Computed values

Task: estimate the r2SCAN result for ordered Hf0.5Ti0.5Ru (R-3m, no. 166).
Answer: heat of formation -0.82 eV per atom

Q: What does r2SCAN give for NaPtAs (P213, no. 198)?
A: The heat of formation is -0.55 eV per atom.

Q: What does PBE give for SrAl2P2 (R-3m)?
A: The heat of formation is -0.74 eV per atom.

Task: estimate the r2SCAN+rVV10 result for Na4CuAuAs2 (Pmma, no. 51).
Answer: heat of formation -0.49 eV per atom

Task: estimate the r2SCAN+rVV10 result for antimonselite (diantimony triselenide).
Answer: heat of formation -0.29 eV per atom
When Sb2Se3 (Pnma) is measured, the formation enthalpy is -128.7 kJ/mol, or -0.26678 eV/atom (298.15 K).

Q: What does r2SCAN give for NaBeSb (P63/mmc)?
A: The heat of formation is -0.30 eV per atom.

Task: estimate the r2SCAN result for LaCuH6 (R-3m).
Answer: heat of formation -0.10 eV per atom

Q: What does r2SCAN give for Mg2Pt (I4/mcm, no. 140)?
A: The heat of formation is -0.75 eV per atom.
Experimentally, it has a formation enthalpy of -195.6 kJ/mol (powder, 298 K, solution calorimetry in tin).

Task: estimate the r2SCAN+rVV10 result for BaNiO2 (Cmcm, no. 63).
Answer: heat of formation -2.11 eV per atom

Q: What does PBEsol give for Ag5Ge (R32, no. 155)?
A: The heat of formation is 0.03 eV per atom.

Q: What does r2SCAN give for W3O6(BO3)2 (P1)?
A: The heat of formation is -2.34 eV per atom.

Q: What does r2SCAN+rVV10 give for CsI3O2 (R-3m)?
A: The heat of formation is -0.65 eV per atom.

Task: estimate the r2SCAN result for Ni3SbH (Pm-3m, no. 221).
Answer: heat of formation -0.08 eV per atom

Q: What does r2SCAN give for Na3VSe4 (I-43m)?
A: The heat of formation is -1.08 eV per atom.

Q: What does PBEsol give for KAcO2 (P63/mmc, no. 194)?
A: The heat of formation is -2.58 eV per atom.

Q: What does r2SCAN+rVV10 give for PtI2 (Pnma)?
A: The heat of formation is -0.11 eV per atom.
In experiments on PtI2 (phase not stated), the formation enthalpy is -17 kJ/mol, or -0.0587 eV/atom (298.15 K).

Task: estimate the r2SCAN+rVV10 result for Tl2NiSiSe4 (I4/mcm, no. 140).
Answer: heat of formation -0.46 eV per atom

Q: What does r2SCAN give for Rb2Sr(SeO3)2 (R-3m, no. 166)?
A: The heat of formation is -1.79 eV per atom.

Task: estimate the r2SCAN result for NaVWO6 (Cc, no. 9).
Answer: heat of formation -2.36 eV per atom

Q: What does r2SCAN+D4 give for AsPS3 (C2, no. 5)?
A: The heat of formation is -0.17 eV per atom.

Task: estimate the r2SCAN+rVV10 result for CdGa2Te2Cl4 (P2/m).
Answer: heat of formation -1.00 eV per atom

Q: What does HSE06 give for CsPO3 (P21/c)?
A: The heat of formation is -2.35 eV per atom.
In the lab, it shows a formation enthalpy of -1241 kJ/mol (298.15 K, National Bureau of Standards evaluation).

Task: estimate the r2SCAN result for CsScO2 (P63/mmc, no. 194).
Answer: heat of formation -2.80 eV per atom

Q: What does r2SCAN give for Cs2RbLuF6 (P21/c, no. 14)?
A: The heat of formation is -3.56 eV per atom.